With DFT-PBEsol, we obtain for a (100) slab of LaRuIrP2 (lanthanum ruthenium iridium phosphide) (space group P4/nmm) (4.2 Å thick film) a surface energy γ of 1.6 J/m^2.

Calculations on a neutral native Li interstitial in LiH2SeI (space group Pmma) (40-atom host supercell, chemical potentials taken from the elemental phases) with DFT-HSE06 (remark: doubtful: it includes the strain energy of another functional's geometry) yield a formation energy of -0.2 eV.

Calculations on a neutral P vacancy in BiP (space group P2/m) (32-atom cell) with r²SCAN+SOC yield a D(E) averaged from about 0.4 eV below to about 0.4 eV above E_F of 0.238 states/eV per atom.

Calculations on the (100) surface of CaRhSiN (space group P4/nmm) (5.8 Å film) with GAM yield a calculated energy gap of 0.0 eV.

With rVV10, we obtain for a neutral Sn interstitial in ZrSnS3Se (space group Pmn21) (24-atom cell, from the pure elements) (remark: doubtful: the cells may differ in a second way, such as a distortion that only some of them made, so their differences needn't come from the stated change) a formation energy of -0.6 eV.

With r²SCAN+D3(BJ)-ATM, we obtain for a neutral Hf interstitial in Hf5Zn (space group P4/mmm) (24-atom cell) a D(E) averaged from about 0.4 eV below to about 0.4 eV above E_F of 1.036 states/eV per atom.

Calculations on Ta2C (tantalum carbide) (space group Pnma) with DFT-PBEsol yield a mean atomic volume of 14 A^3/atom. In experiments on Ta2C (P-3m1), the volume is 13.77 Å³/atom (293 K, diffraction).

Calculations on S substituting for O in Sc6Al2O (scandium aluminum oxide) (space group Fm-3m) (sublattice concentration 1/4) with optB86b-vdW yield a D(E) averaged from about 0.4 eV below to about 0.4 eV above E_F of 0.990 states/eV per atom.

With DFT-HSE06, we obtain for KCdSbCl6 (space group P312) a mean atomic volume of 32 A^3/atom.

Calculations on MgCd2HgSeTe3 (space group P1) with PET-MAD-S 1.6+D3(BJ) (machine-learned potential) yield a modulus of rigidity (Hill average) of 12.25 GPa, an isotropic Young's modulus in the Voigt–Reuss–Hill (VRH) scheme of 33.42 GPa, a frequency of the highest optical mode at Γ in the computed cell of 281.4 cm^-1, a mixing energy relative to MgCd3SeTe3 and MgHg3SeTe3 in the Cm structure of -1.891 meV per atom, a VRH Poisson's ratio of 0.364 and an isotropic aggregate V_P of 3.147 km/s.

Calculations on Pb5CdSe6 (lead cadmium selenide) (space group C2/m) with MACE-MPA-0 (machine-learned potential) yield an E_form of -0.6 eV per atom.

With DFT-HSE06, we obtain for a (100) slab of Cu2Ge3O8 (space group C2/m) (14.4 Å thick film) (remark: not the ground state) a mean nearest-neighbour distance of 1.874 Å, a geometric slab thickness excluding atomic radii of 12.50 Å and a minimum atomic pair distance r_min of 1.824 Å.

With rVV10, we obtain for Sb substituting for S (site 2 of 3) in Ta3MoS6Se2 (space group Imm2) (1 in 12) a substitution energy of 2.6 eV.

Calculations on Ru substituting for Ir (site 1 of 3) in Ir3PtGe4 (iridium platinum germanide) (space group Pm) (sublattice concentration 1/12) with DFT-HSE06 yield a D(E) averaged from about 0.4 eV below to about 0.4 eV above E_F of 0.268 states/eV per atom.

With DFT-PBEsol, we obtain for intermetallic Au2InSn (space group Pmmn) (remark: without LO-TO splitting) a highest Γ-point phonon frequency of 175 cm^-1.

Calculations on Sr3RhC3P2N (space group Pm) with DFT-r2SCAN yield an E_form of -0.5 eV per atom.

With DFT-r2SCAN, we obtain for a (10-11) slab of intermetallic BaZn2Bi2 (space group P-3m1) (3.6 Å thick film) a surface energy γ of 0.3 J/m^2.

Calculations on MgCoCrS4 (magnesium cobalt chromium sulfide) (space group Imma) with PBEsol+DMFT yield a largest long-lived d-shell local moment in the paramagnetic state of 3.107 μB and a largest instantaneous d-electron local moment of 3.319 μB.

With DFT-r2SCAN, we obtain for a (001) slab of NaCl-type GaP (10.2 Å thick film) a D(E) averaged from about 0.2 eV below to about 0.2 eV above E_F of 0.470 states/eV per atom.

Calculations on Na2Li2HfO4 (sodium lithium hafnium oxide) (space group C2/m) with DFT-r2SCAN yield a CBM effective mass of 0.61 m₀.

With vdW-DF3-opt1, we obtain for a (10-10) slab of intermetallic La2Cu3Al (space group P63/mmc) (4.8 Å thick film) a D(E) averaged from about 0.2 eV below to about 0.2 eV above E_F of 1.119 states/eV per atom.

With r²SCAN+D3(BJ)-ATM, we obtain for a (100) slab of intermetallic W2Al5 (space group P4/mbm) (18.2 Å thick film) a surface energy γ of 2.4 J/m^2.

Calculations on a (10-11) slab of geikielite (MgTiO3) (space group R-3) (12.5 Å thick film) with r²SCAN+D3(BJ) yield an ionization potential of 6.5 eV.

Calculations on ordered Sb3Te1.5Se0.5 (space group Pm) with SG4 yield a D(E) averaged from about 0.4 eV below to about 0.4 eV above E_F of 0.491 states/eV per atom.